Simulation summary

| compound | symmetry | case | measured | theory | remark | result |
|---|---|---|---|---|---|---|
| Nb2MoCN2 | P3m1 | Pb incorporated on the Nb sublattice (next to 3 C and 3 N), 1-in-8 replacement | - | HSE06 hybrid DFT | - | density of states within about 0.4 eV of the Fermi level 0.114 states/eV per atom |
| HfAs(001) surface | Cmcm | 4.4 Å thin film | - | optB86b-vdW | - | work function 4.30 eV |
| MoSn2 | I4/mcm | - | - | r2SCAN meta-GGA | - | lattice constant a 6.787 Å; lattice constant c 5.412 Å |
| SrCuMnTe3(010) surface | P21/m | 4.1 Å thin film | - | r2SCAN meta-GGA | - | ionization energy 5.08 eV |
| BaCu3S3 | R-3 | neutral Ba interstitial, 28-atom cell, from the pure elements | - | HSE06 hybrid DFT | doubtful: it includes the strain energy of another functional's geometry | formation energy -4.16 eV |
| V4FeGe3(101) surface | I4/mcm | 8.5 Å thin film | - | DFT (PBEsol) | - | density of states within about 0.2 eV of the Fermi level 0.768 states/eV per atom; spin polarisation near the Fermi level 5.73 %; largest spin moment on one atom 1.927 μB |
| Sc2SnO2 | I4/mmm | - | - | rVV10 | - | volume 17.5 Å³/atom |
| LaZn2GaAl | Imm2 | - | - | PET-MAD-S 1.6 (machine-learned potential) | - | bulk modulus 76 GPa |
| Pt5GaP | P4/mmm | Pb incorporated on the Ga sublattice, 1-in-4 replacement | - | r2SCAN meta-GGA | - | lattice constant a 3.929 Å; lattice constant c 6.985 Å; mean distance from the doped site to its 12 nearest neighbours 2.886 Å; change in volume per atom 2.240 % |
| clinoenstatite-type magnesium metagermanate | - | Au incorporated on the Mg sublattice (site 1 of 2), 1-in-8 replacement | undoped MgGeO3 (Pbca): optical gap 5.68 eV (polycrystal, 295 K, diffuse reflectance) | DD-PBE0 | doubtful | calculated widest gap near the Fermi level 3.383 eV |
| InAl3N4 | Amm2 | - | - | RS-DDH | - | calculated widest gap near the Fermi level 3.537 eV; calculated gap between filled and empty levels 3.537 eV |
| Mo3Ni | Pm-3n | - | - | PET-OMat-S (machine-learned potential) | - | Poisson's ratio (Hill average) 0.341; longitudinal speed of sound in a polycrystal 5.954 km/s; transverse speed of sound in a polycrystal 2.928 km/s; elastic Debye temperature 401.3 K |
| Y3IrRhPtZn3 | P3 | - | - | HSE06 hybrid DFT | - | density of states within about 0.4 eV of the Fermi level 0.453 states/eV per atom |
| stannite copper zinc tin selenide | - | Sc incorporated on the Sn sublattice, 1-in-4 replacement | - | r2SCAN meta-GGA | - | lattice constant a 5.682 Å; lattice constant c 11.42 Å; mean distance from the doped site to its 4 nearest neighbours 2.569 Å; change in volume per atom -0.297 % |
| Ca2NiWO6(010) surface | P21/c | 11.0 Å thin film | - | DFT (PBEsol) | - | electron affinity 4.65 eV |
| InBi4Se7 | P-3m1 | neutral Se vacancy (site 2 of 4), 36-atom host supercell | - | vdW-DF | - | density of states within about 0.4 eV of the Fermi level 0.184 states/eV per atom |
| CdCl2-type CdBr2 | R-3m | sheet, 2 layers | - | r2SCAN+D3(BJ) | - | electron affinity 3.86 eV |
| AuPS2 | Pm | - | - | DFT-LDA | - | volume 20.5 Å³/atom |
| Ti2NiP | P21/m | - | - | MACE-MPA-0 (machine-learned potential) | - | volume 13.8 Å³/atom |
| hexagonal iron monogermanide(10-11) surface | P6/mmm | 7.7 Å thin film | - | DFT (PBEsol) | - | net magnetic moment 0.68 μB/atom |
| YAu2Ga2 | I4/mmm | (100) surface, 7.9 Å film | - | DFT (PBEsol) | - | work function 4.23 eV |
| Sc2GeTe | R-3m | neutral Sc-on-Ge antisite defect, 28-atom host supercell | - | r2SCAN meta-GGA | - | mean outward shift of the defect site's first shell of neighbours 0.325 Å; largest shift of a host atom 0.748 Å |
| YHfCu10 | Pmmm | neutral Cu vacancy (site 1 of 5), 24-atom host supercell | - | DFT-LDA | - | density of states within about 0.4 eV of the Fermi level 0.575 states/eV per atom |
| Ba3CaAg4Se2Te2F4 | I4mm | - | - | HSE12 | - | calculated band gap 2.23 eV |